DFT results

Crystal	Symmetry	Case	Functional	Remark	Result	experimental value
LuZrBi	P4/nmm	-	DFT (r2SCAN)	-	calculated VBM–CBM gap 0.0 eV	-
FeY2BiO6	R3	-	PBEsol+DMFT	not the ground state	largest local d moment surviving at long times in the paramagnet 4.723 μB; highest instantaneous on-site magnetic moment of the d electrons 4.750 μB	-
rock-salt GaP	-	-	GAM	-	volume per atom 17 A^3/atom	GaP (F-43m): volume = 20.24 Å³/atom (diffraction)
Pt4WMoSi6	Pm	-3% biaxial strain in the (001) plane	DFT (r2SCAN)	-	a-axis length 5.335 Å; unit-cell edge length b 3.394 Å; c-axis length 9.422 Å; ρ 11.96 g/cm3; mean nearest-neighbour (NN) spacing 2.417 Å; d_min(Mo–first shell) 2.479 Å	-
GaNi3	I4/mmm	-	SOGGA11	-	volume per atom 12 A^3/atom	-
AlFe14Ge	Cmmm	-	HSE12	-	mean density of states in a window of roughly ±0.4 eV centred on EF 0.279 states/eV per atom; spin polarisation near the Fermi level -35.65 %; maximum spin magnetic moment on a single atom 3.014 μB	-
MgPb2S2Se	I4mm	-	DFT-PBEsol	-	volume per atom 25 A^3/atom	-
CrZr2HfN4	C2	on the lattice of HfZr2TiN4	hybrid DFT (HSE06)	-	calculated VBM–CBM gap 0.0 eV	-